Compound & Space group & Method & Cell volume per atom [A^3/atom] & expt. \\
\hline
Mn1 Pt3 & P6₃/mmc & PBEsol & 14.6 & Mn1 Pt3 (Pm-3m): volume = 14.83 Å³/atom (diffraction) \\
InGaSSe & P3m1 & r2SCAN+D3(BJ)-ATM & 25.6 & - \\
Al1 Ba1 Ga4 Zn2 & Immm & PBEsol & 19.6 & - \\
Ba3 Po1 Se2 & P-3m1 & HSE06 & 39.5 & - \\
Cs2BiF6 & Fm-3m & r2SCAN & 22.4 & - \\
ordered Mg₀.₅Cd₀.₅S₀.₅Se₀.₅ & P3m1 & r2SCAN+rVV10 & 25.5 & - \\
SnGeSeTe & R3m & MACE-MPA-0 (machine-learned potential) & 28.6 & - \\
In3 Ir1 & Cmcm & r2SCAN+D3(BJ)-ATM & 20.7 & - \\